Compound	Space group	System	Theory	Remark	Ionization energy [eV]	lab value
rhombohedral YTeF (11-20) surface	R-3m, No. 166	6.1 Å thick film	DFT-PBEsol	-	4.52	-
trigonal CaAl2Si2 (11-20) surface	P-3m1, No. 164	4.1 Å thick film	DFT-PBEsol	-	4.40	-
monoclinic ordered W0.5Mo0.5Te2	Cm, No. 8	2D slab, thickness of 3 layers	PBE+D3(BJ)	doubtful	4.68	-
MnP2SnSe4S2	-	sheet	DFT (LDA)	-	5.02	-
Sb2SeTe2	-	2D slab	WC	doubtful	5.58	-
hexagonal Sr3CrN3 (0001) surface	P6_3/m, No. 176	5.2 Å thick film	DFT-r2SCAN	-	2.28	-
In2Ga2Se3Te	Pm	sheet, 1 layer	PBE+D3(BJ)	doubtful	5.29	-
monoclinic OsSbSe (0 1 0) surface	P2_1/c, No. 14	6.3 Å thick film	DFT-PBEsol	-	4.80	-
α-GeSe	Pnma	sheet, 1 layer	DFT (LDA)	-	4.81	GeSe (orthorhombic (GeS-type, Pnma)): ionisation energy 5.47 eV (photoemission)
MoO2	-	2D slab	DFT-HSE06	-	7.36	-
BiSbSeTe2	P21/m	sheet, 2 layers	DFT-PBE	-	5.00	-
monoclinic H4CdZnO4	P2/m, No. 10	2D slab, thickness of 2 layers	r²SCAN+rVV10	-	4.27	-
rhombohedral GeSb2Se2Te2	R3m, No. 160	2D slab, 1L nanosheet	rVV10	doubtful	5.97	-
trigonal MgHgZnTe3 (11-20) surface	P3m1, No. 156	9.0 Å thick film	DFT-HSE06	-	5.77	-
monoclinic HfSiO4 (0 0 1) surface	P2_1/c, No. 14	7.5 Å thick film	HSE06@PBE	-	7.07	-
monoclinic B4N3P (0 1 0) surface	Cm, No. 8	4.1 Å thick film	HSE06@PBE	-	6.81	-
alpha-HgI2	-	2D slab, thickness of 3 layers	r²SCAN+D3(BJ)	-	6.29	-
CdI2-type HfSe2	-	2D slab, 1L nanosheet	DFT (LDA)	-	5.70	-
orthorhombic TaNbAsP (0 1 0) surface	Imm2, No. 44	3.4 Å thick film	DFT-r2SCAN	-	4.99	-
wurtzite CdS	P63mc	(10-10) surface, 7.2 Å film	DFT-PBEsol	-	5.92	CdS (P63mc): ionisation energy 7.26 eV (photoemission)
O3-NaCoO2 (11-20) surface	R-3m, No. 166	4.3 Å thick film	PBE+U	-	3.32	-
Ga3AlAs4	R3m	(11-20) surface, 10.0 Å film	DFT (LDA)	-	5.07	-
CaF2	-	thin (010)-oriented layer, roughly 8 Å in thickness, outermost F sites occupied by Cl	PBE0@PBE	-	8.22	-
GeSi3	P2/m	(100) surface, 19.2 Å film, hydrogen-capped	DFT-PBE	-	4.62	-
tetragonal YScInN3 (1 1 0) surface	I4mm, No. 107	7.1 Å thick film	DFT-PBEsol	-	3.82	-
RuTe2	Pa-3	(001) surface, 12.9 Å film	PBE0@PBE	-	5.79	-
monoclinic SnSiS2Se2	Pm, No. 6	2D slab, 1L nanosheet	r²SCAN+D3(BJ)	doubtful	5.94	-
trigonal ordered Mg0.5Zn0.5O (11-20) surface	P3m1, No. 156	9.8 Å thick film	WC	-	5.76	-
rhombohedral InGaMgO4 (11-20) surface	R3m, No. 160	6.6 Å thick film	DFT (LDA)	-	6.39	-
orthorhombic PbSnS2	Amm2, No. 38	2D slab, thickness of 3 layers	rVV10	doubtful	3.25	-
trigonal InGaAlP3 (11-20) surface	P3m1, No. 156	4.0 Å thick film	DFT (LDA)	-	5.85	-
K2PtC2	P-3m1	(11-20) surface, 10.2 Å film	DFT-r2SCAN	-	2.21	-